First-principles data

According to PET-OMat-S (machine-learned potential), niobium nitride (space group #225) (on the lattice of HfN) has a G$_{VRH}$ of 78.65 GPa, a polycrystalline Young's modulus (Hill) of 211.8 GPa, a single-crystal elastic constant C11 of 439.5 GPa, a single-crystal elastic constant C12 of 125.4 GPa, a single-crystal elastic constant C44 of 47.56 GPa and a Poisson's ratio (Voigt–Reuss–Hill average) of 0.347. As measured, unstrained NbN (Fm-3m) has a shear modulus of 165 GPa (Voigt average of elastic constants measured by neutron scattering), a Young's modulus of 400 GPa (sound velocity), a C11 of 608 GPa (295 K, neutron scattering), a C12 of 134 GPa (295 K, neutron scattering), a C44 of 117 GPa (295 K, neutron scattering) and a Poisson's ratio of 0.26 (sound velocity).

At the PBE+D3(BJ) level, ruthenium diselenide (space group #58) shows an incompressibility of 144 GPa.

According to PBE, ordered Hg$_{0.5}$Zn$_{0.5}$S (space group #156) (-0.8% uniaxial strain along [0001]) (remark: without LO-TO splitting) has a highest optical phonon frequency at Γ of 310 1/cm.

At the PBEsol level, MgHgZnSe$_{3}$ (space group #156) (remark: doubtful) shows a N(E) within ~0.2 eV of E$_{F}$ of 0.253 states/eV per atom.